Calculated properties

According to r2SCAN+rVV10, SnPtS3Te (P3m1, #156) (-1.6% [11-20] uniaxial strain) has a density of states within about 0.2 eV of the Fermi level of 0.245 states/eV per atom, an energy relative to the unstrained cell of 1.783 meV/atom and a uniaxial stress, positive in tension of -1.527 GPa. According to r²SCAN, C15 ZrFe2 (ε_biax = -1% in the (001) plane) has a density of states within about 0.2 eV of the Fermi level of 0.534 states/eV per atom, a spin polarisation near the Fermi level of -1.25 % and a largest spin moment on one atom of 2.222 μB. When ZrFe2 (Fd-3m) is measured, the ordered moment is 2.11 μB (for Fe, leaving out a diffuse negative magnetisation, at 4.2 K, by polarised neutron diffraction, on a single crystal). At the r²SCAN level, L12-ordered Au3Cu (remark: doubtful) shows a density of states within about 0.2 eV of the Fermi level of 0.319 states/eV per atom. According to PBEsol+U, CeLi2Au3 (P4/mmm) has a density of states within about 0.2 eV of the Fermi level of 1.037 states/eV per atom. At the vdW-DF level, MnCoZn2 (I4/mmm, #139) (under an applied pressure of 3 GPa) shows a density of states within about 0.2 eV of the Fermi level of 0.496 states/eV per atom, a mean Fermi velocity of 4.366 10⁵ m/s, a spin polarisation near the Fermi level of -38.91 % and a largest spin moment on one atom of 3.340 μB. At the HSE06 level, Ni3Ge (P63/mmc, #194) shows a density of states within about 0.2 eV of the Fermi level of 0.308 states/eV per atom. At the PBEsol level, BaPd2Ga (R-3m, #166) (ε_biax = -1% in the (0001) plane) shows a density of states within about 0.2 eV of the Fermi level of 0.464 states/eV per atom, a mean Fermi velocity of 5.056 10⁵ m/s, an energy relative to the unstrained cell of 2.106 meV/atom and a mean in-plane stress, positive in tension of -1.352 GPa. At the mBEEF level, Mn3Cu (Pmmn, #59) (-2.25% [001] uniaxial strain) (remark: doubtful) shows a density of states within about 0.2 eV of the Fermi level of 0.780 states/eV per atom, a spin polarisation near the Fermi level of -36.93 % and a largest spin moment on one atom of 2.932 μB. According to HSE06, Ta3W2CN4 (P3m1, #156) (keeping the Ta3Zr2CN4 lattice) has a density of states within about 0.2 eV of the Fermi level of 0.165 states/eV per atom. At the r²SCAN level, MgV3N (Pm-3m, #221) (keeping the MgTi3N lattice) shows a density of states within about 0.2 eV of the Fermi level of 0.737 states/eV per atom, a spin polarisation near the Fermi level of 24.66 %, an elastic constant C11 of 137.2 GPa, an elastic constant C12 of 171.0 GPa, an elastic constant C44 of 87.53 GPa and a largest spin moment on one atom of 1.316 μB. According to PBEsol+SOC, WOS (P4/nmm) has a density of states within about 0.2 eV of the Fermi level of 0.482 states/eV per atom. At the PBEsol level, TiFe3Al2 (P4/mmm) (-3.6% biaxial strain in the (001) plane) shows a density of states within about 0.2 eV of the Fermi level of 0.937 states/eV per atom, a spin polarisation near the Fermi level of -50.50 %, a largest spin moment on one atom of 0.926 μB, a magnetocrystalline anisotropy (positive for an easy axis) of -0.001 meV/atom, a magnetocrystalline anisotropy per volume (positive for an easy axis) of -0.008 MJ/m³ and an orbital moment of the most magnetic element of 0.024 μB. At the r²SCAN level, Li2AgAuSb4 (P1, #1) shows a density of states within about 0.2 eV of the Fermi level of 0.062 states/eV per atom. According to r²SCAN, ScCr4C4 (I4/m) (at 4 GPa) has a density of states within about 0.2 eV of the Fermi level of 0.736 states/eV per atom. At the LDA level, MnAuIn (I4mm, #107) shows a density of states within about 0.2 eV of the Fermi level of 0.622 states/eV per atom, a mean Fermi velocity of 4.480 10⁵ m/s, a spin polarisation near the Fermi level of -41.98 % and a largest spin moment on one atom of 3.253 μB. At the MVS level, Ta3Re4Si (Pmmm, #47) shows a density of states within about 0.2 eV of the Fermi level of 0.453 states/eV per atom.